Simulation summary

At the PET-MAD-S 1.6 (machine-learned potential) level, AlB2-type TiB2 (No. 191) (remark: without LO-TO splitting) shows a highest zone-center phonon of 808 cm-1.
At the r²SCAN+rVV10 level, PbF2 (Fm-3m) (remark: without LO-TO splitting) shows a highest zone-center phonon of 257 cm-1. In the lab, PbF2 (Fm-3m) shows a highest zone-centre phonon of 257 cm⁻¹ (300 K, Raman scattering).
At the PET-OMat-S (machine-learned potential) level, TaWMoP3 (No. 156) (remark: without LO-TO splitting) shows a highest zone-center phonon of 430 cm-1.
At the DFT (PBEsol) level, VZrTiN3 (No. 107) (remark: without LO-TO splitting) shows a highest zone-center phonon of 663 cm-1.
According to DFT (PBEsol), TiSiC2 (No. 156) (-2% [0001] uniaxial strain) (remark: without LO-TO splitting) has a highest zone-center phonon of 725 cm-1.
According to PET-OMAD-S (machine-learned potential), fluorite-type SrCl2 (Fm-3m) (remark: without LO-TO splitting) has a highest zone-center phonon of 178 cm-1.
At the DFT (PBEsol) level, ω-Ti (remark: without LO-TO splitting) shows a highest zone-center phonon of 224 cm-1.
According to DFT (PBEsol), NbVCN (No. 156) (remark: without LO-TO splitting) has a highest zone-center phonon of 701 cm-1.
According to DFT (PBEsol), YNiSb (F-43m) (at 2 GPa) (remark: without LO-TO splitting) has a highest zone-center phonon of 209 cm-1.
At the DFT (PBEsol) level, hexagonal ZnTe (No. 186) (remark: without LO-TO splitting) shows a highest zone-center phonon of 184 cm-1. As measured, ZnTe (zinc blende, F-43m) has a highest zone-centre phonon of 177 cm⁻¹ (single crystal, 300 K, off-resonance Raman).
At the DFT (PBEsol) level, hexagonal NiSe (No. 194) (remark: without LO-TO splitting) shows a highest zone-center phonon of 232 cm-1.
At the DFT (PBEsol) level, CuAl3 (No. 139) (remark: without LO-TO splitting) shows a highest zone-center phonon of 343 cm-1.
According to DFT (PBEsol), β-AgI (remark: without LO-TO splitting) has a highest zone-center phonon of 124 cm-1. When AgI (P63mc) is measured, the highest zone-centre phonon is 112 cm⁻¹ (nanostructure, Raman scattering).
At the DFT (PBEsol) level, zinc-blende AlAs (No. 216) (pressurized to 1.5 GPa) (remark: without LO-TO splitting) shows a highest zone-center phonon of 362 cm-1. Experiment gives AlAs (zinc blende, F-43m) at ambient pressure a highest zone-centre phonon of 363 cm⁻¹ (Raman).
According to DFT-LDA, HfNbN2 (No. 187) (remark: without LO-TO splitting) has a highest zone-center phonon of 669 cm-1.
According to DFT (PBE), cubic BAs (F-43m) (at 6 GPa) (remark: without LO-TO splitting) has a highest zone-center phonon of 708 cm-1. When BAs (zinc blende, F-43m) at ambient pressure is measured, the highest zone-centre phonon is 697.7 cm⁻¹ (single crystal, Raman spectroscopy).
According to DFT (PBEsol), InAl3P4 (P-43m) (remark: without LO-TO splitting) has a highest zone-center phonon of 423 cm-1.
According to DFT (PBEsol), rock-salt CsF (No. 225) (remark: without LO-TO splitting) has a highest zone-center phonon of 119 cm-1. Experimentally, CsF (Fm-3m) has a highest zone-centre phonon of 127 cm⁻¹ (film, far-infrared transmission).
According to DFT (PBEsol), LiBC (No. 194) (remark: without LO-TO splitting) has a highest zone-center phonon of 1181 cm-1. In the lab, it shows a highest zone-centre phonon of 1167 cm⁻¹ (hexagonal, alternating B-C layers, single crystal, polarized Raman backscattering).
According to PET-OMAD-S (machine-learned potential), 4H-Au (No. 194) (remark: without LO-TO splitting) has a highest zone-center phonon of 145 cm-1.
According to DFT (PBEsol), vacancy-ordered double perovskite Cs2PtBr6 (remark: without LO-TO splitting) has a highest zone-center phonon of 232 cm-1.
According to DFT (PBEsol), Ti2VCN2 (No. 156) (remark: without LO-TO splitting) has a highest zone-center phonon of 680 cm-1.
According to r2SCAN meta-GGA, TiRhAl2 (No. 123) (with the lattice vectors of TiAgAl2) (remark: without LO-TO splitting) has a highest zone-center phonon of 359 cm-1.
At the PET-OMat-S+D3(BJ) (machine-learned potential) level, half-Heusler LiZnP (remark: without LO-TO splitting) shows a highest zone-center phonon of 397 cm-1. As measured, LiZnP (F-43m) has a highest zone-centre phonon of 363 cm⁻¹ (Raman scattering).
According to DFT (PBEsol), rock-salt NaF (No. 225) ((001)-plane biaxial strain: +1%) (remark: without LO-TO splitting) has a highest zone-center phonon of 253 cm-1. In the lab, unstrained NaF (Fm-3m) shows a highest zone-centre phonon of 250.5 cm⁻¹.
At the DFT-LDA level, hcp Hf (remark: without LO-TO splitting) shows a highest zone-center phonon of 113 cm-1.
According to DFT (PBEsol), NaCl-type CsI (remark: without LO-TO splitting) has a highest zone-center phonon of 62 cm-1. As measured, CsI (Pm-3m) has a highest zone-centre phonon of 63.71 cm⁻¹ (measured phonon dispersion).
According to PET-OMAD-S (machine-learned potential), cubic ZrC (pressurized to 8 GPa) (remark: without LO-TO splitting) has a highest zone-center phonon of 440 cm-1. Experimentally, ZrC (Fm-3m) at ambient pressure has a zone-centre TO phonon of 13 THz, or 434 cm⁻¹ (zone-centre optical mode, TO and LO not distinguished).
According to r2SCAN meta-GGA, HfNbC2 (No. 123) (remark: without LO-TO splitting) has a highest zone-center phonon of 624 cm-1.
According to SevenNet-0 (machine-learned potential), tetragonal BaO2 (I4/mmm) (+2.4% biaxial strain in the (001) plane) (remark: without LO-TO splitting) has a highest zone-center phonon of 862 cm-1. Experimentally, unstrained BaO2 (I4/mmm) has a highest zone-centre phonon of 843 cm⁻¹ (powder, Raman).
At the PET-OMAD-S (machine-learned potential) level, In2Si2O7 (No. 12) (remark: without LO-TO splitting) shows a highest zone-center phonon of 1126 cm-1. In the lab, it shows a highest zone-centre phonon of 1175 cm⁻¹ (infrared spectroscopy).
According to PET-OMAD-S (machine-learned potential), CaTiO3 (No. 148) (remark: without LO-TO splitting) has a highest zone-center phonon of 681 cm-1.